DFT results

wurtzite BeO [P6_3mc], +2% [1-100] uniaxial strain, lateral dimensions fixed
functional: evGW0@r2SCAN
calculated min. direct gap: 10.94 eV
measured: unstrained BeO (P63mc): band gap = 10.59 eV (ground-state structure, not zinc-blende; at Γ)

ordered In0.5Al0.5N [I-42d], uniaxial strain ε = -0.5% along [001]
functional: PBEsol
mean atomic volume: 12.7 Å³ per atom

Rb2TiCl2Br4 [C2/m]
functional: PET-MAD-S 1.6+D3(BJ) (machine-learned potential)
heat of formation: -1.98 eV per atom

SnCu [Cmcm]
functional: r2SCAN
mean atomic volume: 18.2 Å³ per atom
measured: SnCu (P63/mmc): volume = 19.33 Å³/atom (diffraction)

CaAg2Te2 [P-3m1]
functional: PET-OMAD-S (machine-learned potential)
remark: without LO-TO splitting
highest optical phonon frequency at Γ: 172 cm-1

Ba2CuZn [R3m]
functional: rVV10
mean atomic volume: 36.9 Å³ per atom

BaYAgSe3 [Cmcm]
functional: WC
mean atomic volume: 26.2 Å³ per atom
measured: volume = 26.36 Å³/atom (diffraction)

WMoIrPt [Pmmm]
functional: PBEsol+DMFT
largest lasting magnetic moment of any d shell in the paramagnetic regime: 0.119 μ_B
largest instantaneous d-shell magnetic moment: 1.742 μ_B
QP mass enhancement: 1.069

Nb2Cr3Co [R-3m]
functional: r2SCAN
remark: without LO-TO splitting
highest optical phonon frequency at Γ: 361 cm-1

CdBeZn2O4 [I-42m]
functional: HSE06
calculated energy band gap: 2.71 eV

LiAg2Al3Te6 [P31m]
functional: PET-OMAD-S (machine-learned potential)
aggregate shear-wave velocity VS: 1.535 km s⁻¹
elastic-constant Debye temperature TD: 173.6 K

ZnCrF6 [R-3], +2.4% [0001] uniaxial strain, lateral dimensions fixed
functional: PBEsol+DMFT
largest lasting magnetic moment of any d shell in the paramagnetic regime: 1.970 μ_B
largest instantaneous d-shell magnetic moment: 2.209 μ_B